Simulation summary

DFT-HSE06 gives B2 Na3 O6 Sc1 (space group P2<sub>1</sub>/c, no. 14) a calculated direct gap E<sub>g</sub>^dir of 5.56 eV and a calculated electronic band gap E<sub>g</sub> with SOC included of 5.56 eV.
DFT-HSE06 predicts that NaBr<sub>3</sub> (sodium tribromide) (space group Pnma, no. 62) has a calculated direct gap E<sub>g</sub>^dir of 3.27 eV and a calculated electronic band gap E<sub>g</sub> with SOC included of 3.16 eV.
DFT-HSE06 gives SrTiO3 (space group Imma) a calculated direct gap E<sub>g</sub>^dir of 3.38 eV and a calculated electronic band gap E<sub>g</sub> with SOC included of 3.36 eV. Experimentally, SrTiO3 (Pm-3m) has a smallest direct gap of 3.85 eV (spectroscopic ellipsometry at room temperature). Experimentally, SrTiO3 (perovskite) has a band gap of 3.2 eV (n-type anode, band-gap light photon energy).
DFT-HSE06 gives SrBeF4 (space group P21/c) a calculated direct gap E<sub>g</sub>^dir of 9.99 eV and a calculated electronic band gap E<sub>g</sub> with SOC included of 9.99 eV.
DFT-HSE06 predicts that Na2 O7 Pu2 Rb1 (space group Cmcm, no. 63) has a calculated direct gap E<sub>g</sub>^dir of 2.23 eV.
DFT-HSE06 predicts that Cl8 Cr1 Rb1 Sn2 (space group P-1, no. 2) has a calculated direct gap E<sub>g</sub>^dir of 3.00 eV and a calculated electronic band gap E<sub>g</sub> with SOC included of 2.90 eV.
DFT-r2SCAN predicts that K2 Na1 O8 (space group P-1, no. 2) has a calculated direct gap E<sub>g</sub>^dir of 0.19 eV.
DFT-HSE06 predicts that Cl6 Mn1 Na1 Pb1 (space group C2, no. 5) has a calculated direct gap E<sub>g</sub>^dir of 1.48 eV and a calculated electronic band gap E<sub>g</sub> with SOC included of 1.33 eV.
DFT-HSE06 predicts that Cd2 Cl1 P3 (space group C2/c, no. 15) has a calculated direct gap E<sub>g</sub>^dir of 2.36 eV and a calculated electronic band gap E<sub>g</sub> with SOC included of 1.90 eV. Experiment gives it a band gap of 1.87 eV (powder).
DFT-HSE06 gives F4 Ni1 Tl2 (space group I4/mmm, no. 139) a calculated direct gap E<sub>g</sub>^dir of 4.56 eV and a calculated electronic band gap E<sub>g</sub> with SOC included of 4.32 eV.
DFT-HSE06 predicts that orthorhombic perovskite CaCoO<sub>3</sub> (space group Pnma, no. 62) has a calculated direct gap E<sub>g</sub>^dir of 0.59 eV.
DFT-HSE06 gives F4 Fe1 Ge1 (space group C2/c, no. 15) a calculated direct gap E<sub>g</sub>^dir of 3.62 eV.
DFT-HSE06 gives Cl5 H4 K1 (space group I4<sub>1</sub>/a, no. 88) a calculated direct gap E<sub>g</sub>^dir of 7.11 eV and a calculated electronic band gap E<sub>g</sub> with SOC included of 6.97 eV.
DFT-HSE06 gives Hg2SO4 (space group P2/c) a calculated direct gap E<sub>g</sub>^dir of 4.03 eV, a calculated electronic band gap E<sub>g</sub> with SOC included of 3.15 eV and a calculated SOC-corrected minimum direct gap of 4.03 eV.
DFT-HSE06 gives Ag1 Cl8 In2 Tl1 (space group R-3, no. 148) a calculated direct gap E<sub>g</sub>^dir of 4.03 eV, a calculated electronic band gap E<sub>g</sub> with SOC included of 4.01 eV and a calculated SOC-corrected minimum direct gap of 4.01 eV.
DFT-HSE06 gives Dy1 K1 O12 P4 (space group C2/c, no. 15) (remark: 4f levels left out) a calculated direct gap E<sub>g</sub>^dir of 7.47 eV.